r2SCAN gives ordered Mg₀.₆Zn₀.₄O (No. 12) (remark: without LO-TO splitting) a top zone-centre optical mode of 573 1/cm.

r2SCAN gives GaScO₃ (No. 54) a formation energy from the elements of -2.89 eV per atom.

BEEF-vdW predicts that ReHfSe₂Te₂ (No. 187) has a formation energy from the elements of -0.27 eV per atom.

r2SCAN gives In₄AuPd (No. 123) a formation energy from the elements of -0.40 eV per atom.

BEEF-vdW predicts that AgKCsSb (No. 11) has a cell volume per atom of 40.7 Å^3/atom.

GFN1-xTB (tight binding) predicts that GeSiC (P3m1) has a cell volume per atom of 15.4 Å^3/atom.

optPBE-vdW predicts that ordered Cd₀.₂Hg₀.₂Zn₀.₆S₀.₆Te₀.₄ (No. 8) has a formation energy from the elements of -0.55 eV per atom.

QSGW gives WZ AlAs a calculated band gap of 2.70 eV. Experiment gives AlAs (F-43m) a band gap of 2.17 eV (300 K, indirect).

r2SCAN gives NiScC₂ (No. 129) a phonon contribution to the basal-plane electrical resistivity at 300 K of 32.84 uOhm cm, a phonon-induced electrical resistivity in the c direction at 300 K of 31.43 uOhm cm, an electron-phonon coupling constant λ of 0.493 and an electronic mean free path ℓ at 300 K of 4.935 nm.

HSE06 gives Zn₃Cd₂MgSe₆ (No. 156) an average electron effective mass of 0.13 m_0.

TASK predicts that SiP (No. 164) (biaxially strained by +1% in the (0001) plane, cell otherwise fixed) has a calculated smallest valence-to-conduction band gap at the same k-point of 2.459 eV. Experiment gives unstrained SiP (Cmc21) a band gap of 1.71 eV.

HSE06 gives ZnTe (No. 181) a softest optical mode frequency at q = 0 (negative if unstable) of 50.96 1/cm.

PET-OMAD-S (machine-learned potential) gives zinc-blende BeTe (shear strain of +1.12% between the [110] and [001] directions) an E(ε) − E(0) of 0.397 meV per atom and a shear stress of 0.530 GPa.

PBEsol predicts that In₃Pd₂Rh (No. 123) has a cell volume per atom of 16.8 Å^3/atom.

r2SCAN gives Ga₂CuPd (No. 123) (remark: without LO-TO splitting) a top zone-centre optical mode of 200 1/cm.

MACE-MPA-0 (machine-learned potential) gives AgPdEr₂ (No. 123) an elastic stiffness constant C44 of 33.31 GPa, a Poisson's ratio (Voigt–Reuss–Hill average) of 0.315, an aggregate compressional wave velocity VP of 3.356 km s⁻¹, a transverse sound velocity vt of the polycrystalline aggregate of 1.746 km s⁻¹ and a Debye temperature derived from elastic moduli of 206.5 K.